First-principles data

formula & symmetry & case & method & result & measured \\
\hline
MoO3-II & P21/m & - & LDA & computed minimum direct band gap 2.218 eV & MoO3 (orthorhombic alpha-MoO3, Pnma): smallest direct gap 3.2 eV (nanostructure, diffuse reflectance spectroscopy) \\
FeNbO$_{2}$Se$_{2}$ & P2/m, No. 10 & spins ferromagnetic & HSE06 & computed band gap 0.00 eV & - \\